MgCu4Sn-type Ni₄YMg, uniaxially strained by -1% along [110] by PET-OMat-S (machine-learned potential) => energy difference ΔE with respect to the unstrained lattice 0.745 meV/atom, longitudinal stress in uniaxial tension (+) or compression (−) -1.680 GPa
Pb₄GeS₅ (I4), -0.8% equibiaxial strain in (001) by r2SCAN => out-of-plane strain normal to (001) 0.253 %
MnIn₃Co₂S₈ (R3̄m) by r2SCAN => reflectance (589 nm) 20.83 %, refractive index at 589 nm 2.573, Im(ñ) at 589 nm 0.483, refractive index at 193 nm 2.199, Im(ñ) at 193 nm 1.724
wurtzite zinc sulfide, [11̄00], [112̄0] shear strain component = +1.2% by HSE06 => calculated smallest valence-to-conduction band gap at the same k-point 3.334 eV, harmonic average of the effective mass of holes over crystal directions 0.441 m_0, energy difference ΔE with respect to the unstrained lattice 0.275 meV/atom, shear stress τ 0.400 GPa; vs experiment: unstrained ZnS (2H, P63mc): band gap 3.91 eV (2 K, gap at Gamma); unstrained ZnS (P63mc): hole mass 1.4 m_e (along c, top)
MnFe11Pt2Pd2 (Amm2), -2.4% biaxial strain in the (100) plane, other dimensions held by PBEsol => magnetic moment 2.01 μB/atom
ordered Sn₀.₅Si₀.₃₇₅Ge₀.₁₂₅ (P3m1), +1.5% equibiaxial strain in (0001) by GFN1-xTB (tight binding) => cell volume per atom 27.8 Å³/atom
Pt₇Zr (I4/mmm) by EAM (force field) => elastic modulus C44 33.27 GPa, isotropic Poisson ratio (VRH) 0.431, longitudinal sound speed in the polycrystalline material 3.504 km/s, transverse wave speed c_T in a polycrystalline solid 1.219 km/s, Θ_D (elastic) 163.3 K
Pt₄TiZr₂Si₄ (Immm) by r2SCAN => longest Si bond length in the first coordination shell 2.994 Å
ordered Sn₀.₅Ge₀.₅O (Pc), +1% equibiaxial strain in (010) by MGGAC => median energy of optical transitions 5.222 eV
Cu₅Ag₂ (I4/mmm) by HSE06 => cell volume per atom 13.7 Å³/atom
CdTl₂MgF₆ (P4/mmm) by HSE06 => calculated smallest valence-to-conduction band gap at the same k-point 5.110 eV, harmonic average of the effective mass of holes over crystal directions 1.776 m_0
Pb3Ge3Si2 (R3m) by vdW-DF => calculated VBM–CBM gap 0.00 eV